First-principles data

| compound | space group | system | method | remark | result | measured |
|---|---|---|---|---|---|---|
| gallium aluminum arsenide Ga5AlAs6 | P3m1 | -2.4% biaxial strain parallel to (0001) | HSE06@PBE | - | computed energy gap 1.59 eV | - |
| ordered Ba0.5Ca0.5TiO3 | Amm2 | +1% biaxial strain parallel to (001) | PBE | - | lowest optical phonon frequency at Γ (imaginary shown as negative) -72.09 cm-1; average ε_∞ 5.705; orientationally averaged refractive index in the long-wavelength limit 2.389 | - |
| tantalum tungsten sulfide TaW3S8 | Pmm2 | -3% biaxial strain parallel to (010) | LDA | - | DOS within ~0.4 eV of E_F 0.273 states/eV per atom | - |
| Al4N2PAs | I-42m | - | PBEsol | - | cell volume per atom 15.2 Å3/atom | - |
| Ta2Si | I4/mcm | - | PBEsol | - | computed energy gap 0.00 eV | band gap 0 eV (metallic, no gap) |
| ordered MgS0.5Te0.5 | P3m1 | +2% biaxial strain parallel to (11-20) | GW (G₀W₀@LDA) | - | computed direct band gap 2.331 eV | - |
| InBNSb | P3m1 | -1.2% biaxial strain parallel to (0001) | PBEsol | - | cell volume per atom 16.8 Å3/atom | - |
| CsLaAu4O8 | I-4 | - | HSE06@PBE | - | computed energy gap 2.94 eV | - |
| tin cadmium sulfide SnCdS2 | P4/mmm | - | rVV10 | - | cell volume per atom 23.2 Å3/atom | - |
| vanadium tungsten molybdenum sulfide VW2MoS8 | P-6m2 | in the NbW2MoS8 lattice | PBE+D3(BJ) | - | total magnetic moment per atom 0.07 Bohr magnetons per atom | - |
| cobalt nickel silicide CoNi3Si8 | Pmmm | +0.75% biaxial strain parallel to (001) | PET-OMat-S (machine-learned potential) | - | cell volume per atom 13.2 Å3/atom | - |
| Y3Sc2InP6 | P3m1 | - | PBEsol | - | DOS within ~0.4 eV of E_F 0.182 states/eV per atom; G_VRH 50.34 GPa; VRH Young's modulus 128.2 GPa; elastic stiffness constant C11 165.8 GPa; elastic stiffness constant C12 52.60 GPa; elastic stiffness constant C13 64.75 GPa | - |
| Mg4AsF5 | P31m | - | PBEsol | doubtful: the cell's symmetry or starting geometry may have kept it from a lower structure | directionally averaged hole effective mass (harmonic mean) 1.318 m_e | - |
| thorium hafnium oxide ThHf2O6 | C2/m | - | r²SCAN+D3(BJ) | - | computed direct band gap 5.670 eV | - |
| Ba2SmCu3O7 | Pmmm | +2.4% biaxial strain in the (001) plane | r2SCAN | doubtful: the run may have ended in a false, metastable or unconverged electronic or spin state | DOS within ~0.4 eV of E_F 0.356 states/eV per atom; DOS spin polarization near E_F -34.11 % | - |
| PtNi3Ge2Si2 | Pm | at 3 GPa | PBEsol | - | computed energy gap 0.00 eV | - |
| Ge2SnSe2Te | Imm2 | - | PET-MAD-S 1.6 (machine-learned potential) | without LO-TO splitting | highest Γ-point phonon frequency 180 cm-1 | - |
| scandium silver zirconium oxide ScAgZr2O6 | I-42m | - | PBEsol | - | density 5.765 g cm⁻³; average nearest-neighbour interatomic distance 2.147 Å; a-axis length 5.470 Å; cell length c 8.303 Å; mean distance d_avg of the 6 nearest atoms from the Zr site 2.078 Å | - |
| ordered Ta0.5Nb0.5B | Amm2 | sheared by +0.75% between the [001] and [100] axes | PBE | - | computed energy gap 0.00 eV | - |
| InGa3N4 | P3m1 | - | GW (G₀W₀@PBE) | - | computed energy gap 1.49 eV | InGa3N4 (alloy, P63mc): band gap 2.55 eV (film, 105 nm, 295 K, optical transmission) |
| cesium platinum gold hydride Cs2PtAuH6 | Fm-3m | - | PW91 | without LO-TO splitting | highest Γ-point phonon frequency 1801 cm-1 | - |
| shandite-type Ni3Tl2S2 | - | +3% equibiaxial strain in (10-10), other strain components zero | PET-OMAD-S (machine-learned potential) | - | strain-induced change in total energy 12.17 meV/atom; average in-plane stress (tensile positive) 3.524 GPa | - |
| Al | Fm-3m | - | PET-MAD-S 1.6 (machine-learned potential) | - | G_VRH 31.25 GPa; VRH Young's modulus 83.35 GPa; ΔE relative to P63/mmc -23.85 meV/atom; Poisson's ratio (Voigt–Reuss–Hill average) 0.334; v_L (polycrystal) 6.669 km/s; aggregate shear-wave velocity V_S 3.334 km/s | shear modulus 26 GPa (bulk), Young's modulus 69 GPa (bulk), Poisson's ratio 0.34 (face-centered cubic), longitudinal speed of sound 6.26 km/s (from measured elastic properties), transverse speed of sound 3040 m/s (298 K, rolled) |
| NaAgBrI | R3m | - | MACE-MPA-0 (machine-learned potential) | - | enthalpy of formation -0.96 eV atom⁻¹ | - |